First-principles data

| Compound | Symmetry | Theory | Result | observed |
|---|---|---|---|---|
| Li₈Pd₉Pb₃ | R3̄m | PBE | total magnetic moment per atom 0.0 Bohr magnetons per atom | - |
| Cd3AsI3 | P3m1 | r²SCAN+rVV10 | mass per unit volume 5.45 g/cc; ΔE vs. competing phases 55 meV atom⁻¹; cohesion energy 2.09 eV per atom | - |
| Y₃Cu₅Be₂Si₅ | Imm2 | PBE | ΔE vs. competing phases 36 meV atom⁻¹; cohesion energy 4.55 eV per atom; DOS at EF 0.24 per eV per atom | - |
| Pt4AlSi | P4/mmm | r2SCAN | ρ(300 K) 3 μΩ cm | - |
| MgBe2BP2O8(PO4) | P1 | HSE06 | calculated minimum direct band gap 7.54 eV; mass per unit volume 2.69 g/cc; ΔE vs. competing phases 17 meV atom⁻¹ | - |
| CuScCl₄ | Cmcm | r2SCAN | shear modulus of elasticity 13 GPa; Young's modulus E 34 GPa | - |
| K₃GaF₄ | R3m | r²SCAN+rVV10 | formation energy from the elements -2.7 eV per atom | - |
| Ta₂VRe₃ | P6₃/mmc | r2SCAN | total magnetic moment per atom 0.0 Bohr magnetons per atom | - |
| tetragonal β-Bi₂O₃ | - | HSE06 | calculated minimum direct band gap 2.56 eV | band gap 2.58 eV (β, tetragonal) |
| YbPo2 | I4/mcm | r2SCAN | atomic volume 33 Å3/atom | - |
| CrWO3F3 | P1 | r²SCAN+U | atomic volume 13 Å3/atom | - |
| CsFeSe₂ | Immm | r²SCAN+rVV10 | total magnetic moment per atom 0.0 Bohr magnetons per atom | - |
| ZnGa₂GeN₄ | Pmn2₁ | PBE | mass per unit volume 5.90 g/cc; ΔE vs. competing phases -1 meV atom⁻¹; cohesion energy 4.21 eV per atom | - |
| B₅PSe₂S₂ | P3m1 | r2SCAN | calculated minimum direct band gap 2.95 eV | - |
| LaZrSn | I4/mmm | PBE | formation energy from the elements -0.6 eV per atom | - |
| CdHfTeO₆ | R3 | HSE06 | calculated minimum direct band gap 4.14 eV | - |
| Li2PdH2 | I4/mmm | r2SCAN | current spin polarization P (majority minus minority) 0.0 % | - |
| K2LiCoCl6 | Fm-3m | r²SCAN+rVV10 | total magnetic moment per atom 0.0 Bohr magnetons per atom | - |
| Sr₂FeAuO₆ | C2/m | r²SCAN+U | max. atomic moment 3.82 μB; μ0M 0.00 T; energy change from FM to the most stable non-FM ordering -121.8 meV per magnetic atom | - |
| MnS2 | Pnnm | HSE06 | calculated energy gap 1.0 eV | MnS2 (Pa-3): band gap 2.0 eV (approximate value quoted from Zhou et al.) |
| CaB6O10 | Pm | r2SCAN | total magnetic moment per atom 0.0 Bohr magnetons per atom | - |
| Heusler ScPt₂Al | - | r2SCAN | formation energy from the elements -1.2 eV per atom | - |
| LiNiPO4 | Cmcm | HSE06 | formation energy from the elements -2.2 eV per atom | - |
| LiMnO₂ | Pnnm | r²SCAN+U+rVV10 | mass per unit volume 4.35 g/cc | LiMnO2 (orthorhombic, Pmmn): density 4.2 g/cm³ |